DFT results

Calculations on H<sub>2</sub>KO<sub>3</sub>PS (Cm) with PET-MAD-S 1.6 (machine-learned potential) yield a volume per atom of 14.3 Å3/atom. As measured, it has a volume of 14.40 Å³/atom (293 K, diffraction).